DFT results

PET-OMat-S (machine-learned potential) gives Hf₂VC₃ in I4/mmm, no. 139 an enthalpy of formation of -0.71 eV atom⁻¹. GGA-PBE predicts that TiSnS₂Se₂ in Cm, no. 8 ([100] axis strained uniaxially by -3.6%) has a d_max from S to its first coordination shell of 2.675 Å and a mean transverse normal strain of 1.064 %. r²SCAN gives HfZrTi2O8 in Cm a smallest first-neighbour distance of titanium of 1.749 Å and a d_max from Ti to its first coordination shell of 2.031 Å. rev-vdW-DF2 predicts that TaWTe₄ in P6̄m2, no. 187 has a volume per atom of 26.2 Å³ per atom. PET-OMat-S (machine-learned potential) gives Ti₄Pt₃RuSi₈ in Pm, no. 6 a wavenumber of the lowest-lying optical phonon at the Brillouin zone centre (negative if imaginary) of 59.95 cm⁻¹. MACE-MPA-0+D3(BJ) (machine-learned potential) gives Sb₂WO₆ in Aea2, no. 41 (biaxial ε∥ = -2%, (001) plane) (remark: doubtful: it relaxed to a cell whose proportions differ from the given one's by over 8%) a volume per atom of 13.8 Å³ per atom. As measured, unstrained Sb2WO6 (P-1) has a volume of 14.04 Å³/atom (295 K, diffraction). GGA-PBEsol gives YAlSe₃ in Imma, no. 74 a volume per atom of 22.9 Å³ per atom. GGA-PBE gives Te in Pmc2₁, no. 26 (remark: doubtful) a nearest-neighbor distance averaged over all atoms of 3.042 Å. SCAN predicts that ordered Ge₀.₅Si₀.₅O₂ in P2₁, no. 4 has a calculated Eg of 4.68 eV. GGA-PBE gives L12 Pt3Zn in Pm-3m (on the lattice of Pt3Ag) a density of states N(E) averaged over approximately EF ± 0.2 eV of 0.979 states/eV per atom. WC gives CsPbClI2 in Pmmm (at 3 GPa) a CBM effective mass of 0.28 mₑ. GGA-PBE predicts that TiNbAlC in P3̄m1, no. 164 (remark: doubtful: it includes the strain energy of another functional's geometry) has an enthalpy of formation of -0.66 eV atom⁻¹.